{"formula": "Co2Pt2PdNi", "sg": "P4mm, No. 99", "case": "+1.5% equibiaxial strain in (001)", "xc": "PBEsol", "magnetic moment [μB/atom]": 0.9}
{"formula": "SbNiF6", "sg": "R-3, No. 148", "case": "at a pressure of 1.5 GPa", "xc": "HSE06", "magnetic moment [μB/atom]": 0.1}
{"formula": "CrV2MoO6", "sg": "R3, No. 146", "case": "biaxially strained by -2.4% in the (0001) plane, cell otherwise fixed", "xc": "HSE06", "remark": "doubtful", "magnetic moment [μB/atom]": 0.0}
{"formula": "Ru3Co2Ag5", "sg": "R-3m, No. 166", "xc": "r2SCAN", "magnetic moment [μB/atom]": 0.9}
{"formula": "praseodymium oxyselenide", "sg": "P-3m1, No. 164", "xc": "WC", "magnetic moment [μB/atom]": 0.8}
{"formula": "TiCo7", "sg": "Fm-3m, No. 225", "xc": "WC", "magnetic moment [μB/atom]": 1.1}
{"formula": "YCo5", "sg": "P6/mmm", "xc": "AM05", "magnetic moment [μB/atom]": 1.2, "experiment": "saturation moment per atom 1.283 μB (powder, 4.24 K, magnetization in fields up to 70 kOe)"}
{"formula": "RuCo2NiAl2", "sg": "P3m1, No. 156", "xc": "GAM", "magnetic moment [μB/atom]": 0.5}
{"formula": "CoCu6", "sg": "R-3, No. 148", "xc": "r2SCAN", "magnetic moment [μB/atom]": 0.3}
{"formula": "ordered VCl0.5I2.5", "sg": "Amm2, No. 38", "xc": "LDA", "magnetic moment [μB/atom]": 0.5}
{"formula": "ErIrSi3", "sg": "I4mm, No. 107", "case": "+0.8% [001] uniaxial strain", "xc": "r2SCAN", "magnetic moment [μB/atom]": 0.5}
{"formula": "BaMnS2O8", "sg": "R-3", "xc": "HSE06", "magnetic moment [μB/atom]": 0.4}